| Compound | Symmetry | System | Functional | Result | lab value |
|---|---|---|---|---|---|
| zincblende ZnSe | F-43m, cubic | (001)-plane biaxial strain: +2% | DFT (PBE) | V/N 24.0 A^3/atom | unstrained ZnSe (F-43m): volume 22.76 Å³/atom (diffraction) |
| TaNbAg2 | P4/mmm, tetragonal | - | DFT (PBEsol) | lowest q = 0 optical phonon frequency ν_opt (minus sign if imaginary) 93.94 1/cm; phonon-induced electrical resistivity parallel to the basal plane at room temperature 13.41 μΩ-cm; electron mean free path at room temperature 4.549 nm | - |
| 2H-SiC | - | (0001)-plane biaxial strain: +2% | DFT (PBE) | calculated band gap 2.45 eV | unstrained SiC (2H, P63mc): band gap 3.3 eV (298 K, indirect, approximate) |
| half-Heusler NbRuSb | F-43m | - | TPSS | V/N 19.6 A^3/atom | - |
| antifluorite Rb2S | - | (001)-plane biaxial strain: -1.6% | MS2 | V/N 38.0 A^3/atom | unstrained Rb2S (Fm-3m): volume 37.31 Å³/atom (diffraction) |
| β-Sn | - | (001)-plane biaxial strain: +0.8% | WC | density of states within about 0.2 eV of the Fermi energy 0.481 states/eV per atom; average Fermi velocity 12.95 10⁵ m/s; intraband plasma frequency ωp (isotropic average) 9.074 eV; ħω_p,ab 9.358 eV; Drude plasma energy ħω_p along the c axis 8.476 eV; direction-averaged ρλ 8.384 10⁻¹⁶ Ω m² | - |
| purple plague (AuAl2) | Fm-3m | - | PBE+SOC | density of states within about 0.2 eV of the Fermi energy 0.284 states/eV per atom; average Fermi velocity 10.27 10⁵ m/s | - |
| MgZn3O4 | Pm-3m, cubic | - | PET-MAD-S 1.6+D3(BJ) (machine-learned potential) | V/N 9.5 A^3/atom | - |
| chalcopyrite CuAlTe2 | - | - | PET-OMAD-S (machine-learned potential) | GH 21.22 GPa; polycrystalline Young's modulus (Hill) 56.56 GPa; stiffness matrix element C11 73.21 GPa; stiffness matrix element C12 47.24 GPa; stiffness matrix element C13 48.00 GPa; stiffness matrix element C33 73.66 GPa | - |
| bcc V | - | at a pressure of 3 GPa | DFT (LDA) | V/N 12.5 A^3/atom | V (Im-3m) at ambient pressure: volume 13.73 Å³/atom (diffraction) |
| bcc Rb | - | - | DFT (r2SCAN) | bulk modulus B 3 GPa | bulk modulus 2.6 GPa (cubic, 298 K) |
| MgCdSe2 | P-4m2, tetragonal | - | PBE0@PBE | calculated band gap 3.11 eV | - |